Simulation summary

PET-MAD-S 1.6 (machine-learned potential) gives Ti2NbVN4 [C2/m] an enthalpy of formation of -1.59 eV per atom. r2SCAN+D4 gives InGa$_3$Se$_2$S$_2$ [P3m1, #156] (remark: without LO-TO splitting) a top zone-centre optical mode of 328 cm-1. DFT-PBEsol gives Tl3AsS3 [R3m] (-1% biaxial strain in the (11-20) plane) an electron band mass of 0.30 m_0. DFT-r2SCAN predicts that cubic K$_3$Bi (uniaxial strain ε = +1% along [110]) has an E$_{strained}$ − E$_{unstrained}$ of 0.202 meV atom⁻¹ and a uniaxial stress σ (positive in tension) of 0.175 GPa. EAM (force field) gives Mo$_2$PtAg intermetallic [Pmm2, #25] (uniaxial strain ε = -3.6% along [010]) an atomic volume of 16.5 Å^3/atom. DFT-PBEsol predicts that cesium lithium indium bromide (Cs$_2$LiInBr$_6$) [P4/mmm, #123] (lattice parameters set to Cs$_2$LiInI$_6$ values) has a calculated bandgap of 0.88 eV. DFT-PBE gives zinc mercury sulfide (ZnHgS$_2$) [R3m, #160] an atomic volume of 23.4 Å^3/atom. DFT-HSE06 predicts that cesium rubidium fluoride (CsRbF$_2$) [P4/mmm, #123] has a calculated direct gap E$_g$,dir of 8.107 eV. SevenNet-l3i5 (machine-learned potential) gives InAlN$_2$O$_8$ [C2, #5] a Hill shear modulus of 16.72 GPa and an E$_{VRH}$ of 43.90 GPa. DFT-PBEsol predicts that Cs$_3$Cl$_2$Br [Immm, #71] has a Hill shear modulus of 6.31 GPa, an E$_{VRH}$ of 16.44 GPa, a polycrystalline Poisson's ratio ν (Hill average) of 0.303, a longitudinal wave speed c$_L$ in a polycrystal of 2.510 km s⁻¹ and a transverse sound velocity v$_t$ of the polycrystalline aggregate of 1.334 km s⁻¹. DFT-PBEsol predicts that La2ZnNbO6 [P4/mmm, No. 123] has an enthalpy of formation of -2.74 eV per atom. mBJ gives scandium indium oxide (ScInO$_3$) [P6$_3$/mmc, #194] (lattice parameters set to ScGaO$_3$ values) an electron band mass of 0.50 m_0. DFT-r2SCAN predicts that MgYCr3O8 [Cm] has a max. atomic spin moment m$_s$ of 2.810 Bohr magnetons. PBE+U gives Na$_2$V$_2$B$_2$O$_7$ [P$\bar{3}$1c, #163] an atomic volume of 13.5 Å^3/atom. DFT-PBE gives tetragonal LaVO$_4$ (biaxial ε$_∥$ = -1%, (100) plane) an atomic volume of 15.3 Å^3/atom. In experiments on unstrained LaVO4 (P21/c), the volume is 13.90 Å³/atom (293 K, diffraction). DFT-PBEsol gives gallium aluminum antimonide (GaAl$_3$Sb$_4$) [Pmm2, #25] an enthalpy of formation of 0.13 eV per atom.